Simulation summary

HSE06 run on ZrCuGe(001) surface (Pnma, orthorhombic), 3.7 Å thick finished: computed E_g = 0.00 eV
mBEEF run on Ru2CuAl3 (P4/mmm, tetragonal) (remark: doubtful: the average over energy may be far from the value at the Fermi level itself, and can even change the other way) finished: near-Fermi-level density of states (DOS, window half-width ≈ 0.4 eV) = 0.333 states/eV per atom
HSE06 run on Rb2KOCl(110) surface (Cmcm, orthorhombic), 7.9 Å thick finished: IP = 2.47 eV
MACE-MPA-0 (machine-learned potential) run on Mg2Sc6N (Fm-3m, cubic) finished: Voigt–Reuss–Hill shear modulus = 26.02 GPa, Hill-averaged Young's modulus = 68.74 GPa, elastic stiffness coefficient c11 = 75.18 GPa, elastic stiffness coefficient c12 = 58.47 GPa, elastic stiffness coefficient c44 = 52.99 GPa, polycrystalline Poisson's ratio ν (Hill average) = 0.321
r²SCAN run on Cr5Mn, slab model of the (100) surface, ~13 Å thick ({100} of the parent cubic lattice) (remark: doubtful) finished: workfunction = 3.73 eV
HSE12s run on TiTa5Ni2 (P-4m2) finished: volume = 15.9 Å³ per atom
HSE06 run on In2PAs(010) surface (Cm, monoclinic), 6.3 Å thick finished: computed minimum direct band gap = 1.452 eV
r²SCAN run on CsKH2Br4 (I422, tetragonal) finished: heat of formation = -1.25 eV/atom
MACE-MPA-0 (machine-learned potential) run on Co2Ni3 (C2/m, monoclinic) finished: volume = 11.0 Å³ per atom
r²SCAN run on Ti2Ru2NiAl (P3m1), neutral Ni-on-Al antisite, 36-atom cell finished: near-Fermi-level density of states (DOS, window half-width ≈ 0.4 eV) = 0.630 states/eV per atom
r²SCAN run on Zr3Ru2Si4(010) surface (C2/m, monoclinic), 4.0 Å thick finished: near-Fermi-level density of states (DOS, window half-width ≈ 0.2 eV) = 0.775 states/eV per atom
r²SCAN run on Ge3Si4C3 (Cm, monoclinic), neutral V_Si center (next to 2 C), 30-atom supercell, elemental reference states (remark: doubtful: two programs disagree under PBEsol) finished: formation energy E_f = 0.32 eV
HSE06@PBE run on MgZnO2, slab model of the (001) surface, ~12 Å thick ({110} of the parent cubic lattice) finished: computed E_g = 2.89 eV
HSE06 run on Ta2PdAl3(10-10) surface (P63/mmc, hexagonal), 8.9 Å thick finished: workfunction = 4.21 eV
r²SCAN run on SrMnSb2 (P4/nmm) (remark: not the ground state) finished: near-Fermi-level density of states (DOS, window half-width ≈ 0.2 eV) = 0.573 states/eV per atom, DOS spin polarization near E_F = -13.04 %, highest spin moment of any atom = 3.872 μ_B [expt.: SrMnSb2 (orthorhombic Pnma): ordered moment 4 μB (single crystal, for Mn, 80 K, single-crystal neutron diffraction)]
r²SCAN run on CsNaHgTe2 (I-4m2), (100) surface, 4.8 Å film finished: IP = 4.23 eV